DFT results

SbSe [C2/m] / r2SCAN+rVV10 / absorptance averaged over the solar spectrum in the opaque limit: 57 % / luminous transmittance T_lum for a 10 nm thin film: 29 % / hyperbolic spectral bandwidth Δ(ħω): 0.00 eV / mean ε2 over 800–2500 nm (interband only, no Drude term): 13
Hf4Mn3Ru [P4/mmm] / DFT-r2SCAN / plasma frequency ωp: 3.39 eV / root-mean-square Fermi velocity: 3.45 ×10⁵ m/s / ρ0 × λ: 17.2 ×10⁻¹⁶ Ω m² / lowest Drude plasma frequency: 2.56 eV / max. plasma freq.: 3.73 eV / figure of merit ρλ along the optimal transport axis: 13.6 ×10⁻¹⁶ Ω m²
Sr4Ir [Fdd2] / DFT-r2SCAN / elastic constant C11: 34.7 GPa / elastic constant C12: 11.4 GPa / elastic constant C13: 8.7 GPa / elastic constant C22: 32.4 GPa / elastic constant C23: 12.6 GPa / elastic constant C33: 25.9 GPa
RhGe4 [P3_121] / DFT-r2SCAN / spectral reflectance R(λ) at 450 nm: 61 % / spectral reflectance R(λ) at 550 nm: 61 % / spectral reflectance R(λ) at 633 nm: 59 % / spectral reflectance R(λ) at 650 nm: 59 %
Pd2CuSn4 [R-3m] / DFT-r2SCAN / calculated band gap: 0.00 eV
Ba2LaCu2CoO7 [Pmmm] / r2SCAN+U / nearest-neighbour bond length d(Co–O): 1.80 Å / nearest-neighbour bond length d(Cu–O): 1.96 Å / nearest-neighbour bond length d(La–O): 2.51 Å / nearest-neighbour bond length d(Ba–O): 2.79 Å
NbNi12Zn3 [P4/mmm] / DFT-r2SCAN / Fermi-level DOS projected onto Nb 4d orbitals (per eV per Nb atom): 0.30 / Fermi-level DOS projected onto Ni 3d orbitals (per eV per Ni atom): 0.59 / Fermi-level DOS projected onto Zn 3d orbitals (per eV per Zn atom): 0.019
CsB3O3F2(OH)2 [P2_1/c] / DFT-r2SCAN / average volume per atom: 13.0 Å³ per atom; vs observed: volume 13.08 Å³/atom (300 K, diffraction)
C22H10Cl2F2O4 [P2_1/c] / r2SCAN+rVV10 / calculated smallest valence-to-conduction band separation at the same k-point: 2.97 eV
CaCuGe2O6 [C2/c] / DFT-r2SCAN / VB1–VB2 splitting in the spin channel of the VBM: 0.52 eV
C17H12BrFN2O2 [P-1] / r2SCAN+rVV10 / ΔHf: -0.18 eV per atom
La12ZrCo7 [R-3] / DFT-r2SCAN / average volume per atom: 27.9 Å³ per atom